Calculated properties

- PbFe₃ (Fm3̄m): PBEsol lowest zone-center optical phonon frequency (negative if imaginary) 151.0 cm^-1
- AlNaTe₂ (I4/mcm), +4.5% strain along [100], no Poisson relaxation: PBE+D4 computed direct gap Eg,dir 1.307 eV
- Y6NiI10 (P-1), -0.75% uniaxial strain along [001]: PBEsol E_strained − E_unstrained 0.273 meV per atom, axial stress under uniaxial loading (tensile positive) -0.333 GPa
- MoFeSr₃O₇ (I4mm): PBE+U largest local spin magnetic moment μ_spin 4.200 Bohr magnetons
- Bi2S3 (R-3m): PBEsol0 computed bandgap 1.90 eV; vs measured: Bi2S3 (orthorhombic, Pnma): band gap 1.3 eV
- Na2Se (P63/mmc), on the lattice of Na2S: PBE VRH shear modulus G 14.55 GPa, Hill-averaged Young's modulus 38.93 GPa, elastic modulus C11 76.70 GPa, elastic modulus C12 58.14 GPa, elastic modulus C13 21.87 GPa
- TiFeTe4 (P2/m), -1% biaxial strain in the (100) plane: rVV10 volume per atom 26.2 A^3/atom
- VZr₂TiSi₄ (Pmm2): LDA (VWN) density of states within about 0.2 eV of the Fermi energy 0.588 states/eV per atom
- ordered Cd₀.₆Hg₀.₂Mg₀.₁Zn₀.₁Te (Pm), (001) in-plane biaxial strain of -2%: PBE volume per atom 34.6 A^3/atom
- In₂TaScAs₂ (F222), (001) in-plane biaxial strain of +0.75%: PBE density of states within about 0.2 eV of the Fermi energy 0.477 states/eV per atom
- Ba2PbSnO6 (Fm-3m): PBEsol volume per atom 14.9 A^3/atom
- Sr2HfTiO6 (Pmm2): PET-OMAD-S (machine-learned potential) volume per atom 12.9 A^3/atom
- ZrWSi4 (F222), on the lattice of TiWSi4: PBE computed bandgap 0.00 eV
- iron (I4/mmm): PBEsol density of states within about 0.4 eV of the Fermi energy 1.329 states/eV per atom, largest local spin magnetic moment μ_spin 1.251 Bohr magnetons; vs measured: Fe (fcc, Fm-3m): ordered moment 0.7 μB (for Fe, metastable fcc phase)
- Al₅Cu₄Ni₃ (Cmm2): EAM (force field) (remark: without LO-TO splitting) highest optical phonon frequency at Γ 327 cm^-1
- FeLi₂P₂Se₆ (P312): r2SCAN+rVV10 net magnetization 0.36 Bohr magnetons per atom
- Al₄Cu₂NiAg (Pmmm): PBEsol volume per atom 13.4 A^3/atom
- MoW₃Gd₉P (P6₃/mmc): PBE+U formation energy per atom 0.02 eV atom⁻¹
- Al₂Ir (P4/mmm), uniaxially strained by +1% along [110]: MACE-MPA-0 (machine-learned potential) E_strained − E_unstrained 0.634 meV per atom, axial stress under uniaxial loading (tensile positive) 1.184 GPa
- NiFeBP (Pm), under 6 GPa: LDA density of states within about 0.2 eV of the Fermi energy 0.561 states/eV per atom
- orthorhombic PtSi (Pnma), -1.5% biaxial strain in the (001) plane: PBE lattice parameter a 5.572 Å, cell length b 3.581 Å, lattice parameter c 6.066 Å, density ρ 12.25 g/cm3, average nearest-neighbour interatomic distance 2.432 Å, shortest Si–X distance (X in the first shell) 2.432 Å; vs measured: PtSi (oP8, Pnma): a = 5.93 Å (on the paper's own axes); unstrained PtSi (MnP type, Pnma): density 12.4 g/cm³
- Bi₂Sr₂O₅ (P2₁/c): PBE (remark: doubtful) directional harmonic mean hole mass ⟨1/mh*⟩⁻¹ 1.205 m₀
- SnCuNi₂ (Ama2), +2.4% equibiaxial strain in (001), other strain components zero: PBEsol computed bandgap 0.00 eV
- LaLi₄Rb (P6/mmm), uniaxially strained by -3% along [0001]: MACE-MPA-0 (machine-learned potential) lowest zone-center optical phonon frequency (negative if imaginary) 26.79 cm^-1